{"formula": "Y3PSe2", "sg": "P-3m1", "xc": "PBEsol", "elastic constant C33 [GPa]": 125.9, "elastic constant C44 [GPa]": 73.86, "Drude plasma energy (mean over directions) [eV]": 5.372, "Drude plasma energy (in the basal plane) [eV]": 5.373, "Drude plasma energy (along c) [eV]": 5.371, "resistivity times mean free path, ρλ (mean over directions) [10⁻¹⁶ Ω m²]": 14.05}
{"formula": "CuZnLaCa", "sg": "P3m1, trigonal", "xc": "PBEsol", "elastic constant C33 [GPa]": 125.4, "elastic constant C44 [GPa]": 17.26, "Drude plasma energy (mean over directions) [eV]": 2.474, "Drude plasma energy (along c) [eV]": 3.115, "resistivity times mean free path, ρλ (mean over directions) [10⁻¹⁶ Ω m²]": 29.20, "resistivity times mean free path, ρλ (in the basal plane) [10⁻¹⁶ Ω m²]": 34.94}
{"formula": "WNb₄CN₄", "sg": "P-6m2, hexagonal", "xc": "PBEsol", "elastic constant C33 [GPa]": 786.5, "elastic constant C44 [GPa]": 199.9, "Poisson's ratio (Hill average)": 0.237, "longitudinal speed of sound in a polycrystal [km/s]": 8.026, "transverse speed of sound in a polycrystal [km/s]": 4.711, "elastic Debye temperature [K]": 707.0}
{"formula": "Ni4AuGa3", "sg": "P4/mmm", "xc": "PBEsol", "elastic constant C33 [GPa]": 205.8, "elastic constant C44 [GPa]": 84.88, "Poisson's ratio (Hill average)": 0.386, "longitudinal speed of sound in a polycrystal [km/s]": 4.736, "transverse speed of sound in a polycrystal [km/s]": 2.044, "elastic Debye temperature [K]": 297.5}
{"formula": "Ca2Rh3Cd", "sg": "R-3m", "xc": "PBEsol", "elastic constant C33 [GPa]": 190.9, "elastic constant C44 [GPa]": 40.40, "Poisson's ratio (Hill average)": 0.330, "longitudinal speed of sound in a polycrystal [km/s]": 4.769, "transverse speed of sound in a polycrystal [km/s]": 2.403, "elastic Debye temperature [K]": 303.3}
{"formula": "InGa3P2Sb2", "sg": "P-4m2", "xc": "r2SCAN", "elastic constant C33 [GPa]": 101.9, "elastic constant C44 [GPa]": 44.27, "Poisson's ratio (Hill average)": 0.256, "Vickers hardness (empirical estimate) [GPa]": 5.622, "longitudinal speed of sound in a polycrystal [km/s]": 4.720, "transverse speed of sound in a polycrystal [km/s]": 2.703}
{"formula": "InLiS₂", "sg": "P3m1, trigonal", "xc": "PBEsol", "elastic constant C33 [GPa]": 83.08, "elastic constant C44 [GPa]": 5.15, "Poisson's ratio (Hill average)": 0.365, "hole mass (harmonic mean over directions) [m_e]": 0.647}
{"formula": "Cd₃Ba₂Ge", "sg": "R-3m, rhombohedral", "xc": "r2SCAN", "elastic constant C33 [GPa]": 53.64, "elastic constant C44 [GPa]": 19.90, "Poisson's ratio (Hill average)": 0.289, "longitudinal speed of sound in a polycrystal [km/s]": 3.092, "transverse speed of sound in a polycrystal [km/s]": 1.683, "elastic Debye temperature [K]": 183.0}
{"formula": "In₂SnSe₄", "sg": "R-3m, rhombohedral", "xc": "LDA", "elastic constant C33 [GPa]": 42.31, "elastic constant C44 [GPa]": 11.83, "Poisson's ratio (Hill average)": 0.315}
{"formula": "Sn₂Au₅", "sg": "P4/mmm, tetragonal", "xc": "PBEsol", "elastic constant C33 [GPa]": 130.1, "elastic constant C44 [GPa]": 29.42, "Poisson's ratio (Hill average)": 0.421, "longitudinal speed of sound in a polycrystal [km/s]": 3.060, "transverse speed of sound in a polycrystal [km/s]": 1.129, "elastic Debye temperature [K]": 140.8}
{"formula": "PtPbPO6", "sg": "P312", "xc": "PBEsol", "elastic constant C33 [GPa]": 57.41, "elastic constant C44 [GPa]": 45.28, "Poisson's ratio (Hill average)": 0.262, "longitudinal speed of sound in a polycrystal [km/s]": 4.324, "transverse speed of sound in a polycrystal [km/s]": 2.456, "elastic Debye temperature [K]": 350.6}
{"formula": "PdLaGe₂Si", "sg": "I4mm, tetragonal", "xc": "PBEsol", "elastic constant C33 [GPa]": 151.7, "elastic constant C44 [GPa]": 57.57, "Drude plasma energy (mean over directions) [eV]": 4.764, "Drude plasma energy (in the basal plane) [eV]": 5.460, "Drude plasma energy (along c) [eV]": 2.908, "resistivity times mean free path, ρλ (mean over directions) [10⁻¹⁶ Ω m²]": 18.64}
{"formula": "YNb2B6", "sg": "P6/mmm", "xc": "PBEsol", "elastic constant C33 [GPa]": 405.4, "elastic constant C44 [GPa]": 236.0, "Poisson's ratio (Hill average)": 0.174, "longitudinal speed of sound in a polycrystal [km/s]": 9.169, "transverse speed of sound in a polycrystal [km/s]": 5.758, "elastic Debye temperature [K]": 881.8}
{"formula": "LaNaOTe", "sg": "P4/nmm", "xc": "PBEsol", "elastic constant C33 [GPa]": 77.61, "elastic constant C44 [GPa]": 26.25, "Poisson's ratio (Hill average)": 0.270, "longitudinal speed of sound in a polycrystal [km/s]": 4.133, "transverse speed of sound in a polycrystal [km/s]": 2.321, "elastic Debye temperature [K]": 269.4}
{"formula": "Sc3NiGa3Ge2", "sg": "P-62m", "xc": "PBEsol", "elastic constant C33 [GPa]": 191.8, "elastic constant C44 [GPa]": 86.63, "Poisson's ratio (Hill average)": 0.258, "longitudinal speed of sound in a polycrystal [km/s]": 5.418, "transverse speed of sound in a polycrystal [km/s]": 3.093, "elastic Debye temperature [K]": 402.6}
{"formula": "Ti₄ScHf₃Sb₄", "sg": "I4mm, tetragonal", "xc": "PBEsol", "elastic constant C33 [GPa]": 207.7, "elastic constant C44 [GPa]": 60.33, "Poisson's ratio (Hill average)": 0.304, "longitudinal speed of sound in a polycrystal [km/s]": 4.746, "transverse speed of sound in a polycrystal [km/s]": 2.518, "elastic Debye temperature [K]": 310.4}
{"formula": "PtZrHfSe₆", "sg": "P3m1, trigonal", "xc": "rVV10", "elastic constant C33 [GPa]": 40.54, "elastic constant C44 [GPa]": 13.55, "Poisson's ratio (Hill average)": 0.241}
{"formula": "ZrHf₂Se₄Te₂", "sg": "P3m1, trigonal", "xc": "r2SCAN+rVV10", "elastic constant C33 [GPa]": 36.12, "elastic constant C44 [GPa]": 11.00, "Poisson's ratio (Hill average)": 0.217}
{"formula": "Ti₂WSiC₄", "sg": "P3m1, trigonal", "xc": "PBEsol", "elastic constant C33 [GPa]": 294.4, "elastic constant C44 [GPa]": 43.67, "Poisson's ratio (Hill average)": 0.365, "longitudinal speed of sound in a polycrystal [km/s]": 6.775, "transverse speed of sound in a polycrystal [km/s]": 3.121, "elastic Debye temperature [K]": 455.2}
{"formula": "Ga₂Cu₂ScY", "sg": "P-3m1, trigonal", "xc": "PBEsol", "elastic constant C33 [GPa]": 145.5, "elastic constant C44 [GPa]": 52.43, "Poisson's ratio (Hill average)": 0.239, "longitudinal speed of sound in a polycrystal [km/s]": 5.301, "transverse speed of sound in a polycrystal [km/s]": 3.103, "elastic Debye temperature [K]": 395.8}
{"formula": "Al₃MgBa", "sg": "I-4m2, tetragonal", "xc": "HSE06", "elastic constant C33 [GPa]": 91.51, "elastic constant C44 [GPa]": 49.06, "Poisson's ratio (Hill average)": 0.186, "longitudinal speed of sound in a polycrystal [km/s]": 5.518, "transverse speed of sound in a polycrystal [km/s]": 3.426, "elastic Debye temperature [K]": 384.3}
{"formula": "Zn₃CrZr₂", "sg": "R-3m, rhombohedral", "xc": "PBEsol", "elastic constant C33 [GPa]": 208.1, "elastic constant C44 [GPa]": 75.89, "highest zone-centre vibration of the computed cell [cm⁻¹]": 314.8, "largest spin moment on one atom [μB]": 1.970, "Poisson's ratio (Hill average)": 0.281, "longitudinal speed of sound in a polycrystal [km/s]": 5.010}
{"formula": "BiCuO2", "sg": "P63/mmc", "xc": "PBEsol", "elastic constant C33 [GPa]": 199.9, "elastic constant C44 [GPa]": 7.56, "Poisson's ratio (Hill average)": 0.418, "longitudinal speed of sound in a polycrystal [km/s]": 4.217, "transverse speed of sound in a polycrystal [km/s]": 1.583, "elastic Debye temperature [K]": 207.7}
{"formula": "SnPtS₂Te₂", "sg": "P3m1, trigonal", "xc": "rVV10", "remark": "doubtful: it relaxed to a cell whose proportions differ from the given one's by over 8%", "elastic constant C33 [GPa]": 39.13, "elastic constant C44 [GPa]": 10.89, "Poisson's ratio (Hill average)": 0.363}
{"formula": "tetragonal SiS₂", "sg": "I-42d, tetragonal", "xc": "LDA", "elastic constant C33 [GPa]": 54.52, "elastic constant C44 [GPa]": 37.79, "Poisson's ratio (Hill average)": 0.233, "longitudinal speed of sound in a polycrystal [km/s]": 4.841, "transverse speed of sound in a polycrystal [km/s]": 2.857, "elastic Debye temperature [K]": 342.9}
{"formula": "W₃Si₄", "sg": "I4/mmm, tetragonal", "xc": "PBEsol", "elastic constant C33 [GPa]": 501.8, "elastic constant C44 [GPa]": 222.9, "Poisson's ratio (Hill average)": 0.194, "longitudinal speed of sound in a polycrystal [km/s]": 6.573, "transverse speed of sound in a polycrystal [km/s]": 4.052, "elastic Debye temperature [K]": 556.6}
{"formula": "PdIr7Si4", "sg": "I-42m", "xc": "PBEsol", "elastic constant C33 [GPa]": 458.8, "elastic constant C44 [GPa]": 45.30, "Poisson's ratio (Hill average)": 0.371, "longitudinal speed of sound in a polycrystal [km/s]": 4.949, "transverse speed of sound in a polycrystal [km/s]": 2.242, "elastic Debye temperature [K]": 307.6}
{"formula": "SnTa₄C₂P", "sg": "P-6m2, hexagonal", "xc": "PBEsol", "elastic constant C33 [GPa]": 328.0, "elastic constant C44 [GPa]": 129.7, "Poisson's ratio (Hill average)": 0.289, "longitudinal speed of sound in a polycrystal [km/s]": 5.204, "transverse speed of sound in a polycrystal [km/s]": 2.836, "elastic Debye temperature [K]": 387.7}
{"formula": "AlB2-type MgB2", "sg": "P6/mmm", "xc": "r2SCAN", "elastic constant C33 [GPa]": 267.7, "elastic constant C44 [GPa]": 75.31, "highest zone-centre vibration of the computed cell [cm⁻¹]": 746.4, "Poisson's ratio (Hill average)": 0.182, "longitudinal speed of sound in a polycrystal [km/s]": 10.96, "transverse speed of sound in a polycrystal [km/s]": 6.827, "lab value": "Poisson's ratio 0.183 (ceramic, resonant ultrasound spectroscopy)"}
{"formula": "NiTiSb", "sg": "P6₃mc, hexagonal", "xc": "PBEsol", "elastic constant C33 [GPa]": 125.6, "elastic constant C44 [GPa]": 61.24, "Drude plasma energy (mean over directions) [eV]": 2.264, "Drude plasma energy (in the basal plane) [eV]": 1.305, "Drude plasma energy (along c) [eV]": 3.461, "resistivity times mean free path, ρλ (mean over directions) [10⁻¹⁶ Ω m²]": 23.25}
{"formula": "Ti₆BP₂", "sg": "P-62m, hexagonal", "xc": "PBEsol", "elastic constant C33 [GPa]": 284.8, "elastic constant C44 [GPa]": 130.9, "Poisson's ratio (Hill average)": 0.221, "longitudinal speed of sound in a polycrystal [km/s]": 8.281, "transverse speed of sound in a polycrystal [km/s]": 4.957, "elastic Debye temperature [K]": 683.8}
{"formula": "AlInBa", "sg": "I4/mmm, tetragonal", "xc": "PBEsol", "elastic constant C33 [GPa]": 52.15, "elastic constant C44 [GPa]": 16.53, "Poisson's ratio (Hill average)": 0.218, "longitudinal speed of sound in a polycrystal [km/s]": 3.287, "transverse speed of sound in a polycrystal [km/s]": 1.973, "elastic Debye temperature [K]": 208.4}